## AuCu3Ge4 [P2/m], -1.5% uniaxial strain along [100]
DFT-PBEsol results
volume: 16.0 Å³/atom

## Cd2ZnS2Se [Imm2, No. 44], ε_[100] = +3%, uniaxial
DFT-PBEsol results
volume: 24.1 Å³/atom

## Al3PAs2 [P3m1, No. 156], under biaxial strain of -1.2% in the (0001) plane
PBE+D3(BJ) results
volume: 21.6 Å³/atom

## GeSi3O8 [C2, No. 5], under biaxial strain of -1.2% in the (001) plane
SCAN results
volume: 13.8 Å³/atom

## SbAlP2 [P-4m2]
MACE-MPA-0 (machine-learned potential) results
volume: 24.7 Å³/atom

## PtNi3GeSi3 [Pm, No. 6], ε_[100] = -3%, uniaxial
DFT (LDA) results
volume: 12.6 Å³/atom

## Cu [Fm-3m, No. 225]
DFT-PBE results
volume: 11.8 Å³/atom
measured: volume = 11.49 Å³/atom (180 K, diffraction)

## SiO2 [Cc]
PET-MAD-S 1.6 (machine-learned potential) results
volume: 15.0 Å³/atom
measured: volume = 14.74 Å³/atom (diffraction)

## AgBiO2 [P4mm], at 1.5 GPa
PET-OMAD-S (machine-learned potential) results
volume: 14.7 Å³/atom

## Ga2CS [R3m, No. 160], ε_[0001] = +1%, uniaxial
MACE-MPA-0 (machine-learned potential) results
volume: 16.1 Å³/atom

## CoNiCu [I4mm]
PET-OMat-S (machine-learned potential) results
volume: 11.1 Å³/atom

## Ti8CN7 [Cmmm, No. 65], under biaxial strain of +1% in the (001) plane
PET-OMat-S (machine-learned potential) results
volume: 9.8 Å³/atom

## YAl2 [Fd-3m], at 2 GPa
DFT-r2SCAN results
volume: 19.7 Å³/atom

## BaSrTi2O6 [P4/mmm, No. 123]
SevenNet-l3i5 (machine-learned potential) results
volume: 12.7 Å³/atom

## AlBNP [P-6m2]
DFT (LDA) results
volume: 12.4 Å³/atom

## Sn2SSe3 [P3m1], -2.25% biaxial strain in the (0001) plane
PET-OMat-S+D3(BJ) (machine-learned potential) results
volume: 24.3 Å³/atom

## RhPtCu2Al8 [C222, No. 21]
DFT-PBE results
volume: 15.5 Å³/atom

## MgHg4Te5 [I-4m2, No. 119]
DFT-PBE results
volume: 37.0 Å³/atom

## LiVO2 [R-3m, No. 166]
DFT-PBE results
volume: 8.6 Å³/atom

## Cu6GeGa [Pmm2, No. 25]
DFT-PBE results
volume: 12.9 Å³/atom

## MgCu2-type BaPd2
DFT-PBEsol results
volume: 20.5 Å³/atom

## Re3B [Cmcm, No. 63]
PET-OMat-S (machine-learned potential) results
volume: 12.6 Å³/atom
measured: volume = 12.21 Å³/atom (diffraction)

## rutile-type RuO2, ε_[001] = +1%, uniaxial
PET-MAD-S 1.6 (machine-learned potential) results
volume: 10.4 Å³/atom
measured: unstrained RuO2 (P42/mnm): volume = 10.46 Å³/atom (diffraction)

## WFe [Cmmm], -1.2% biaxial strain in the (001) plane
DFT-PBEsol results
volume: 13.2 Å³/atom

## CdZnO2 [P3m1, No. 156], under biaxial strain of +0.5% in the (0001) plane
MACE-MPA-0 (machine-learned potential) results
volume: 14.7 Å³/atom

## PtPd2NiGe4 [Pm, No. 6], under biaxial strain of -1.5% in the (001) plane
DFT-PBEsol results
volume: 15.1 Å³/atom

## AgCuGa2Se4 [I-4, No. 82]
MACE-MPA-0+D3(BJ) (machine-learned potential) results
volume: 23.2 Å³/atom

## Li5NCl2 [R-3m], at 6 GPa
PET-OMat-S (machine-learned potential) results
volume: 12.1 Å³/atom

## SnSi2Ge3 [I-4m2, No. 119]
WC results
volume: 23.9 Å³/atom

## ZrGeSi2O8 [Pm, No. 6]
r²SCAN+D3(BJ)-ATM results
volume: 9.3 Å³/atom

## HfNbC2 [P4/mmm], +1.6% biaxial strain in the (100) plane
DFT-PBEsol results
volume: 11.9 Å³/atom

## Ti8C5 [R-3m, No. 166]
GFN1-xTB (tight binding) results
volume: 11.8 Å³/atom